Task: estimate the HSE06@PBE result for a sheet of Mo2SSe3 (remark: doubtful).
Answer: electron affinity 3.24 eV

Task: estimate the PBEsol+D3(BJ) result for InGa$_{2}$N$_{3}$ (space group P3m1, #156).
Answer: formation energy -0.36 eV per atom

Q: What does r2SCAN+D3(BJ) give for InGaSe2 (space group R3m)?
A: The mean electron effective mass is 0.11 electron masses.

Task: estimate the SevenNet-0+D3(BJ) (machine-learned potential) result for Al$_{2}$PSb (space group R3m, #160) (Pm order with 50% unlike pairs).
Answer: energy relative to the R3m order 0.000 meV/atom

Task: estimate the PBE+D3(BJ) result for HfSn3S8 (space group P-3m1) (on the lattice of HfSn3Se8).
Answer: mean distance to the nearest neighbour 2.612 Å and mean distance from the S site to its 3 nearest neighbours 2.620 Å

Q: What does DFT (PBEsol) give for zinc-blende barium monosulfide?
A: The mean electronic relative permittivity is 3.763, the long-wavelength refractive index (mean over directions) is 1.940 and the birefringence (extraordinary less ordinary index) is 0.000.
As measured, BaS (Fm-3m) has a refractive index of 2.155 (at 589 nm). As measured, BaS (rock-salt, Fm-3m) has an electronic permittivity of 4.5.

Task: estimate the DFT (PBE) result for SmB5P (space group P4mm) (ε = +3.6% along [001], all other strain components zero).
Answer: net magnetic moment 0.83 μB per atom

Task: estimate the GLLB-SC result for CdPbS2 (space group R3m).
Answer: calculated band gap 2.75 eV